rhombohedral tungsten(IV) sulfide, +2% biaxial strain in (10-10), no Poisson relaxation by SevenNet-l3i5+D3(BJ) (machine-learned potential) → elastic strain energy 5.972 meV atom⁻¹, average in-plane stress (tensile positive) 2.605 GPa
W3MoGe3Si5 in P4mm, -1.2% biaxial strain in the (001) plane by DFT (PBEsol) → density of electronic states g(E) within roughly 0.4 eV on either side of the Fermi level 0.177 states/eV per atom, elastic strain energy 6.197 meV atom⁻¹, average in-plane stress (tensile positive) -5.947 GPa
Ge2BiSb3Te8 in R3m, (0001) biaxial strain, ε = +1% by DFT (PBE) → out-of-plane strain normal to (0001) -1.103 %
BaPb3 in R-3m, -1.5% biaxial strain in the (0001) plane by r2SCAN meta-GGA (remark: doubtful) → elastic strain energy 3.520 meV atom⁻¹
TiSiC2 in P3m1, pressure: 3 GPa by DFT (PBE) (remark: without LO-TO splitting) → highest Γ-point phonon frequency 805 1/cm
TaTi in Cmmm, +1% biaxial strain in (010), no Poisson relaxation by DFT-LDA (remark: doubtful: it includes the strain energy of another functional's geometry) → elastic strain energy 25.35 meV atom⁻¹
AlGa6P2As5 in Cm by HSE06@PBE (remark: doubtful: the k-mesh, or the interpolation on it, may be too coarse) → calculated energy gap 1.48 eV
SrCaRu2O6 in I-42m, +1% biaxial strain in the (001) plane by SevenNet-l3i5 (machine-learned potential) → elastic strain energy 1.552 meV atom⁻¹, average in-plane stress (tensile positive) 2.050 GPa
ScIn3Ga2N6 in Cm by SCAN (remark: doubtful) → harmonic average of the effective mass of holes over crystal directions 1.239 m₀
zinc-blende GaN in F-43m by DFT (PBE) → atomic volume 11.9 A^3/atom; vs expt.: GaN (P63mc): volume 11.52 Å³/atom (diffraction)
Zn3Sb2P4 in P-43m by r²SCAN+rVV10 (remark: doubtful) → density of electronic states g(E) within roughly 0.2 eV on either side of the Fermi level 0.177 states/eV per atom
rubidium bichromate in C2/c, uniaxial strain ε = -3% along [010] by DFT-LDA → atomic volume 15.7 A^3/atom; vs expt.: unstrained Rb2Cr2O7 (C2/c): volume 17.69 Å³/atom (diffraction)
KTi2CP in P4mm by DFT (PBEsol) → lowest zone-center optical phonon frequency (negative if imaginary) 84.76 1/cm
fcc copper by DFT (PBE) (remark: doubtful) → Fermi velocity averaged over the Fermi surface 10.89 10⁵ m/s
AlVO3 in R32 by revPBE (remark: doubtful: it includes the strain energy of another functional's geometry) → formation energy -2.48 eV atom⁻¹
Mg3Zn2O5 in C2/m, +1.6% biaxial strain in the (001) plane by rigid-ion Morse (force field) → elastic strain energy 4.913 meV atom⁻¹, average in-plane stress (tensile positive) 5.076 GPa